Relaxed structures from a DFT study of S on As's site in BAs (F-43m); neutral

They can include metastable forms, forms that only their symmetry keeps from distorting, and reference structures, such as a clean host or a free molecule. Many lattices were held, and may come from another functional.

A supercell with the defect (31 As, 32 B and 1 S atoms, net moment 1 μB), relaxed in r2SCAN:
64
Lattice="0 9.573 0 -9.573 0 0 0 0 9.573" pbc="T T T"
B -4.785 0 0
B -9.572 4.788 0
B -4.788 4.784 0
B -2.413 7.159 -0.001
B -7.18 2.393 0.084
As -3.584 1.198 1.197
As -5.967 3.606 1.215
As -1.169 3.569 1.187
As -8.375 5.988 1.197
As -3.599 5.973 1.194
As -6.003 8.403 1.187
As -1.219 8.354 1.178
S -8.264 1.308 1.308
B -7.18 0.085 2.392
B -9.487 2.393 2.392
B -4.77 2.401 2.4
B -7.171 4.802 2.4
B -2.378 4.777 2.393
B -4.795 7.195 2.393
B -0.002 7.188 2.383
B -2.384 9.57 2.383
As -5.967 1.216 3.605
As -1.169 1.188 3.568
As -8.356 3.606 3.605
As -3.576 3.595 3.594
As -5.978 5.997 3.594
As -1.19 5.986 3.586
As -8.385 8.403 3.568
As -3.587 8.383 3.586
B -9.572 0 4.787
B -4.788 0.001 4.784
B -7.171 2.401 4.802
B -2.378 2.394 4.776
B -9.572 4.784 4.784
B -4.782 4.791 4.79
B -7.178 7.195 4.776
B -2.393 7.179 4.78
As -8.375 1.198 5.987
As -3.599 1.195 5.973
As -5.978 3.595 5.996
As -1.19 3.587 5.985
As -8.378 5.974 5.973
As -3.587 5.985 5.985
As -5.986 8.383 5.985
As -1.199 8.374 5.978
B -2.413 0 7.159
B -4.795 2.394 7.194
B -0.002 2.383 7.187
B -7.178 4.777 7.194
B -2.393 4.78 7.179
B -4.792 7.179 7.179
B 0.001 7.159 7.159
B -7.189 9.571 7.187
As -6.003 1.188 8.402
As -1.219 1.178 8.353
As -8.384 3.569 8.402
As -3.587 3.587 8.382
As -5.986 5.986 8.382
As -1.199 5.978 8.373
As -8.394 8.354 8.353
As -3.594 8.374 8.373
B -0.182 9.391 9.39
B -2.384 2.383 9.57
B -7.189 7.188 9.57

A supercell with the defect (107 As, 108 B and 1 S atoms, net moment 1 μB), relaxed in r2SCAN:
216
Lattice="0 14.3596 0 -14.3596 0 0 0 0 14.3596" pbc="T T T"
B -9.573 0.003 0.003
B -7.178 2.394 0.001
B -14.356 4.786 0.003
B -9.566 4.794 0.005
B -4.782 4.782 -0.001
B -11.966 7.181 0.001
B -7.181 7.179 0
B -2.392 7.177 -0.001
B -9.578 9.577 -0.001
B -7.183 11.968 -0.001
B -11.968 2.392 0.088
As -8.374 1.2 1.201
As -3.587 1.193 1.192
As -10.751 3.609 1.219
As -5.98 3.589 1.197
As -1.166 3.563 1.188
As -13.16 5.986 1.201
As -8.372 5.987 1.201
As -3.579 5.972 1.195
As -10.771 8.38 1.197
As -5.988 8.372 1.196
As -1.197 8.375 1.195
As -13.167 10.772 1.192
As -8.388 10.781 1.195
As -3.605 10.754 1.192
As -1.22 13.14 1.174
As -10.796 13.193 1.188
As -5.984 13.163 1.195
S -13.051 1.309 1.318
B -7.178 0.002 2.393
B -11.965 0.09 2.397
B -14.27 2.395 2.397
B -9.556 2.404 2.404
B -4.781 2.391 2.391
B -11.955 4.803 2.404
B -7.173 4.79 2.395
B -2.372 4.769 2.394
B -14.358 7.181 2.393
B -9.57 7.187 2.395
B -4.78 7.176 2.392
B -11.969 9.578 2.391
B -7.184 9.579 2.392
B -2.395 9.573 2.389
B -9.591 11.988 2.394
B -4.787 11.965 2.389
B -0.003 11.976 2.379
B -2.384 14.356 2.379
As -10.748 1.219 3.612
As -5.98 1.197 3.589
As -1.168 1.188 3.566
As -13.141 3.611 3.612
As -8.365 3.597 3.598
As -3.582 3.586 3.587
As -10.762 5.995 3.598
As -5.977 5.984 3.591
As -1.19 5.981 3.591
As -13.162 8.38 3.589
As -8.375 8.382 3.591
As -3.588 8.375 3.588
As -10.774 10.778 3.587
As -5.984 10.772 3.588
As -1.196 10.774 3.583
As -13.172 13.192 3.566
As -8.378 13.169 3.591
As -3.585 13.164 3.583
B -14.356 0.003 4.787
B -9.564 0.006 4.795
B -4.782 -0.001 4.781
B -11.955 2.405 4.803
B -7.173 2.395 4.79
B -2.372 2.394 4.769
B -14.354 4.796 4.795
B -9.568 4.792 4.792
B -4.779 4.786 4.785
B -11.964 7.187 4.79
B -7.177 7.183 4.786
B -2.391 7.178 4.784
B -9.574 9.58 4.785
B -4.786 9.573 4.783
B 0 9.578 4.781
B -11.965 11.987 4.769
B -7.181 11.969 4.784
B -2.392 11.967 4.782
As -13.159 1.2 5.987
As -8.372 1.2 5.988
As -3.58 1.195 5.973
As -10.762 3.597 5.996
As -5.977 3.591 5.985
As -1.191 3.59 5.982
As -13.159 5.988 5.988
As -8.373 5.987 5.987
As -3.587 5.983 5.983
As -10.769 8.382 5.985
As -5.982 8.378 5.983
As -1.195 8.376 5.98
As -13.165 10.78 5.973
As -8.377 10.773 5.983
As -3.59 10.769 5.979
As -10.769 13.169 5.982
As -5.983 13.164 5.98
As -1.196 13.163 5.98
B -11.966 0.002 7.181
B -7.181 0.001 7.178
B -2.392 -0.001 7.177
B -14.358 2.394 7.181
B -9.569 2.395 7.186
B -4.781 2.393 7.175
B -11.964 4.79 7.186
B -7.177 4.787 7.182
B -2.391 4.784 7.178
B -9.573 7.183 7.182
B -4.785 7.179 7.179
B 0.001 7.179 7.178
B -11.967 9.579 7.175
B -7.181 9.574 7.179
B -2.394 9.572 7.175
B -9.575 11.968 7.178
B -4.788 11.965 7.175
B -0.001 11.967 7.177
As -10.77 1.197 8.38
As -5.988 1.195 8.372
As -1.197 1.195 8.376
As -13.162 3.589 8.38
As -8.376 3.591 8.383
As -3.588 3.588 8.376
As -10.769 5.984 8.383
As -5.982 5.983 8.378
As -1.195 5.98 8.376
As -13.165 8.371 8.372
As -8.377 8.378 8.378
As -3.59 8.375 8.375
As -10.772 10.772 8.376
As -5.985 10.77 8.375
As -1.198 10.766 8.371
As -13.165 13.162 8.376
As -8.379 13.164 8.376
As -3.594 13.161 8.371
B -9.577 -0.001 9.576
B -11.969 2.391 9.577
B -7.184 2.392 9.579
B -2.396 2.39 9.571
B -9.574 4.786 9.58
B -4.787 4.783 9.573
B -0.001 4.782 9.576
B -11.967 7.175 9.579
B -7.181 7.179 9.573
B -2.394 7.175 9.571
B -9.576 9.573 9.573
B -4.788 9.571 9.571
B -0.002 9.561 9.561
B -11.97 11.964 9.571
B -7.184 11.965 9.571
B -2.396 11.963 9.566
B -4.798 14.358 9.561
B -0.003 14.356 9.571
As -13.167 1.192 10.772
As -8.388 1.195 10.781
As -3.608 1.191 10.753
As -10.774 3.586 10.778
As -5.984 3.588 10.772
As -1.197 3.583 10.773
As -13.165 5.972 10.781
As -8.377 5.982 10.773
As -3.59 5.978 10.769
As -10.772 8.375 10.772
As -5.985 8.375 10.77
As -1.198 8.37 10.766
As -13.168 10.751 10.753
As -8.381 10.769 10.769
As -3.593 10.767 10.767
As -10.776 13.163 10.773
As -5.989 13.161 10.766
As -1.203 13.157 10.763
B -0.002 11.94 11.94
B -2.419 14.357 11.94
B -7.183 -0.001 11.967
B -9.591 2.394 11.987
B -4.788 2.39 11.963
B -0.005 2.38 11.972
B -11.966 4.768 11.987
B -7.181 4.784 11.968
B -2.392 4.782 11.966
B -9.575 7.178 11.968
B -4.788 7.175 11.965
B -0.001 7.176 11.967
B -11.97 9.572 11.963
B -7.184 9.571 11.965
B -2.396 9.566 11.963
B -9.577 11.967 11.966
B -4.793 11.964 11.963
B -11.979 14.355 11.972
As -1.222 1.175 13.135
As -13.184 13.137 13.135
As -10.797 1.186 13.192
As -5.984 1.195 13.163
As -13.174 3.563 13.192
As -8.379 3.59 13.169
As -3.586 3.583 13.163
As -10.77 5.981 13.169
As -5.983 5.98 13.165
As -1.196 5.979 13.164
As -13.165 8.375 13.163
As -8.38 8.376 13.165
As -3.593 8.37 13.162
As -10.777 10.774 13.163
As -5.989 10.766 13.162
As -1.202 10.763 13.157
As -8.381 13.163 13.164
As -3.597 13.157 13.157
B -0.176 14.184 14.173
B -2.384 2.38 14.354
B -4.797 9.562 14.356
B -0.003 9.571 14.356
B -2.417 11.943 14.356
B -11.979 11.975 14.354
B -4.788 14.357 14.356

A supercell with the defect (31 As, 32 B and 1 S atoms, net moment 1 μB), relaxed in HSE06 with r2SCAN's correction to the forces for the k-mesh:
64
Lattice="0 9.5368 0 -9.5368 0 0 0 0 9.5368" pbc="T T T"
B -7.158 2.378 0.084
As -3.573 1.191 1.193
As -5.949 3.588 1.211
As -1.168 3.553 1.183
As -3.588 5.948 1.19
As -8.345 5.963 1.193
As -1.216 8.321 1.175
As -5.983 8.369 1.183
S -8.24 1.297 1.301
B -7.157 0.086 2.378
B -9.451 2.38 2.378
B -4.753 2.392 2.389
B -7.145 4.784 2.39
B -2.369 4.759 2.382
B -4.778 7.167 2.382
B -0.002 7.161 2.373
B -2.376 9.534 2.373
As -5.948 1.209 3.59
As -1.167 1.182 3.555
As -8.327 3.589 3.59
As -3.565 3.579 3.581
As -5.958 5.971 3.581
As -1.188 5.961 3.573
As -3.576 8.348 3.573
As -8.355 8.369 3.555
B -4.771 0 4.763
B 0.001 0 4.767
B -7.145 2.392 4.781
B -2.369 2.384 4.756
B -4.764 4.772 4.77
B 0 4.765 4.763
B -7.152 7.167 4.756
B -2.384 7.152 4.761
As -8.345 1.191 5.965
As -3.588 1.188 5.95
As -5.958 3.579 5.973
As -1.188 3.571 5.962
As -8.348 5.948 5.95
As -3.576 5.961 5.963
As -5.965 8.348 5.962
As -1.196 8.34 5.957
B -2.404 0 7.13
B -2.384 4.763 7.15
B 0 7.132 7.13
B -4.774 7.152 7.15
B -4.778 2.384 7.165
B -0.003 2.375 7.158
B -7.153 4.758 7.165
B -7.162 9.534 7.158
As -1.217 1.174 8.321
As -1.196 5.954 8.342
As -8.363 8.32 8.321
As -3.582 8.34 8.342
As -5.984 1.181 8.371
As -8.355 3.553 8.371
As -3.576 3.571 8.35
As -5.965 5.96 8.35
B -0.172 9.365 9.361
B -4.767 0 9.535
B -2.376 2.375 9.532
B -4.772 4.765 9.535
B 0.001 4.769 9.535
B -2.403 7.133 9.534
B -7.162 7.16 9.532

A supercell with the defect (31 As, 32 B and 1 S atoms, net moment 1 μB), relaxed in PBEsol with r2SCAN's correction to the forces for the k-mesh:
64
Lattice="0 9.5552 0 -9.5552 0 0 0 0 9.5552" pbc="T T T"
B -9.55 0.005 0.003
B -7.188 2.367 0.031
S -8.36 1.196 1.197
As -3.585 1.192 1.194
As -5.982 3.573 1.206
As -1.185 3.572 1.182
As -8.363 5.97 1.194
As -3.588 5.968 1.193
As -5.983 8.37 1.182
As -1.19 8.365 1.201
B -7.188 0.032 2.365
B -9.523 2.367 2.365
B -4.776 2.391 2.39
B -7.164 4.779 2.39
B -2.38 4.768 2.391
B -4.788 7.176 2.391
B -0.003 7.167 2.389
B -2.388 9.553 2.389
As -5.982 1.204 3.575
As -1.185 1.18 3.574
As -8.351 3.573 3.575
As -3.584 3.581 3.583
As -5.974 5.971 3.583
As -1.196 5.968 3.583
As -8.375 8.37 3.574
As -3.587 8.359 3.583
B -7.164 2.391 4.778
B -2.38 2.393 4.766
B -4.778 4.777 4.775
B -0.004 4.767 4.765
B -7.162 7.176 4.766
B -2.388 7.167 4.775
B -4.788 9.551 4.765
B -0.002 9.553 4.777
As -8.363 1.192 5.972
As -3.588 1.191 5.97
As -5.974 3.581 5.973
As -1.196 3.581 5.97
As -8.364 5.968 5.97
As -3.585 5.97 5.972
As -5.974 8.359 5.97
As -1.196 8.359 5.973
B -4.788 2.393 7.174
B -0.003 2.391 7.165
B -7.162 4.768 7.174
B -2.388 4.777 7.165
B -4.778 7.167 7.165
B -0.004 7.174 7.172
B -7.164 9.553 7.165
B -2.381 9.551 7.172
As -5.983 1.18 8.372
As -1.19 1.199 8.367
As -8.375 3.572 8.372
As -3.587 3.581 8.361
As -5.974 5.968 8.361
As -1.196 5.971 8.361
As -8.356 8.365 8.367
As -3.584 8.359 8.361
B -4.788 4.767 9.549
B -2.381 7.174 9.55
B -2.388 2.391 9.551
B -0.002 4.779 9.551
B -7.164 7.167 9.551
B -4.777 9.553 9.551
